Computed values

crystal; space group; case; experimental value; method; remark; result
Ge3Si3N8; R3, rhombohedral; under biaxial strain of -0.8% in the (0001) plane; -; LDA; doubtful; reciprocal of the direction-averaged inverse hole effective mass 1.271 m_e
TiMoN2; P4/mmm, tetragonal; -; -; PET-OMAD-S (machine-learned potential); -; lowest optical-branch frequency at the BZ center (negative for an imaginary mode) -266.0 1/cm
Zr2GeSiO8; I-4, tetragonal; -1.2% strain applied along the [110] axis; -; PBE; -; cell volume per atom 10.4 Å³ per atom
CSi13; R3; -; -; SCAN; -; cell volume per atom 18.2 Å³ per atom
CoIn3; P42/mnm, tetragonal; under biaxial strain of -0.75% in the (001) plane; unstrained CoIn3 (P42/mnm): volume = 20.70 Å³/atom (diffraction); PBEsol; -; cell volume per atom 19.9 Å³ per atom
Cd2HfPbO6; I4/m, tetragonal; -; -; SevenNet-0 (machine-learned potential); -; cell volume per atom 13.7 Å³ per atom
Pt3Sb2Se2; I213; -; -; PBE; -; ΔH_f -0.30 eV atom⁻¹
La3Ag; P63/mmc, hexagonal; at p = 3 GPa; -; LDA; -; calculated band-gap energy 0.00 eV
TaWMo2Se8; Pmm2, orthorhombic; under biaxial strain of +2.25% in the (010) plane, other dimensions fixed; -; r2SCAN+D3(BJ); -; "average nearest-neighbor distance ⟨d_NN⟩ 2.554 angstrom; smallest first-neighbour distance of tungsten 2.548 angstrom; largest W–ligand distance in the first coordination shell 2.557 angstrom"
SnSi6C7; R3m, rhombohedral; +3% strain applied along the [1-100] axis; -; PET-OMat-S (machine-learned potential); -; cell volume per atom 11.5 Å³ per atom
Mg2SnZn2O5; R3m, rhombohedral; -; -; PBE; -; cell volume per atom 13.4 Å³ per atom
CuAu-ordered Ga2PAs; -; -; Ga2PAs (alloy, F-43m): band gap = 2.0 eV (300 K); PBE; -; calculated band-gap energy 1.12 eV
MgPbSe2; R-3m, rhombohedral; -; -; PBEsol; -; ΔH_f -0.87 eV atom⁻¹
Ge2Bi2SeTe4; Cm; -; -; PBEsol; -; "mass density 7.002 g/cm^3; average nearest-neighbor distance ⟨d_NN⟩ 2.849 angstrom; a 13.45 angstrom; unit cell dimension b 6.042 angstrom; cell length c 9.418 angstrom; β angle of the conventional unit cell 134.4 degrees"
ZrTiS2Se2; -; 2D sheet; -; PBE; -; electron affinity 5.51 eV
HfNiSi2; P4/mmm; -; -; PBEsol; -; ΔH_f -0.51 eV atom⁻¹
Cu2GaAlS4; I-4; -; -; MACE-MPA-0 (machine-learned potential); -; cell volume per atom 19.0 Å³ per atom
BaSrTi2O6 (BST 50/50); Amm2, orthorhombic; -; Ba0.5Sr0.5TiO3 (alloy, Pm-3m): optical gap = 3.05 eV (film, spin-coated at 5500 rpm on Si(100), annealed 850 C, reflectance Tauc plot); PW91; -; calculated band-gap energy 1.88 eV
Ag3Cu3Sn2; Pmm2, orthorhombic; -; -; PBE; -; average DOS within approximately ±0.2 eV of the Fermi level 0.261 states/eV per atom
In4AlPAs4; Cm, monoclinic; under biaxial strain of -3% in the (010) plane; -; PET-OMAD-S (machine-learned potential); -; "strain energy 16.58 meV atom⁻¹; average in-plane normal stress (+ tensile, − compressive) -3.341 GPa"
AuCuBr2; P3m1; -; -; WC; -; cell volume per atom 25.1 Å³ per atom
VOClBr; Imm2, orthorhombic; -; -; PBE+D3(BJ); -; ΔH_f -1.58 eV atom⁻¹
TiSn3S6Se2; Cm; -; -; PBE; -; calculated band-gap energy 0.16 eV
B2 TiPt; Pm-3m, cubic; -; -; PBE; -; "average DOS within approximately ±0.2 eV of the Fermi level 1.450 states/eV per atom; average electron speed at the Fermi level 3.825 10⁵ m/s"
HfVH3; Cmcm, orthorhombic; -; -; MACE-MPA-0 (machine-learned potential); -; cell volume per atom 8.5 Å³ per atom
CoAgGa; P3m1, trigonal; ferromagnetic; -; rSCAN; -; "average DOS within approximately ±0.4 eV of the Fermi level 0.481 states/eV per atom; spin polarisation in the vicinity of the Fermi level -30.37 %; largest atomic spin magnetic moment 1.696 μ_B"
EuCaMn4P4; P2/m, monoclinic; -; -; MACE-MPA-0 (machine-learned potential); -; cell volume per atom 17.0 Å³ per atom
LuScSi2O7; C2; -; -; MACE-MPA-0 (machine-learned potential); -; "G_Hill 69.94 GPa; E_Hill 182.0 GPa; ν_VRH 0.301; isotropic aggregate V_P 7.176 km s⁻¹; S-wave velocity of the polycrystalline material 3.826 km s⁻¹; Debye temperature from elastic wave velocities 551.9 K"
Mn6TaPtN2; P4/mmm, tetragonal; -; -; PBE; doubtful; cell volume per atom 11.5 Å³ per atom
Ga6SbAs5; P3m1, trigonal; under biaxial strain of +4.5% in the (11-20) plane, other dimensions fixed; -; GFN1-xTB (tight binding); -; "strain energy 37.70 meV atom⁻¹; average in-plane normal stress (+ tensile, − compressive) 4.876 GPa"
InGaAs2; C2, monoclinic; P-4m2-ordered; -; PBE; -; cell volume per atom 26.6 Å³ per atom
Ta2HfTiO8; Immm, orthorhombic; -; -; PBEsol; -; "average DOS within approximately ±0.4 eV of the Fermi level 0.433 states/eV per atom; spin polarisation in the vicinity of the Fermi level 40.82 %; largest atomic spin magnetic moment 0.648 μ_B"